{"formula": "palladium diselenide", "sg": "No. 205", "experimental value": "PdSe2 (Pbca): volume = 21.20 Å³/atom (diffraction)", "xc": "r²SCAN", "volume [Å³ per atom]": 20.2}
{"formula": "AlBP2", "sg": "P-6m2", "xc": "PBE+rVV10L", "volume [Å³ per atom]": 21.0}
{"formula": "SnGeSi2O8", "sg": "Cmm2", "case": "-3% uniaxial strain along [100]", "xc": "GGA-PBE", "volume [Å³ per atom]": 9.3}
{"formula": "ScAlPAs", "sg": "No. 25", "xc": "GGA-PBEsol", "lattice constant a [Å]": 3.980, "lattice constant b [Å]": 4.057, "lattice constant c [Å]": 5.966, "density [g/cm³]": 3.066, "mean distance to the nearest neighbour [Å]": 2.452}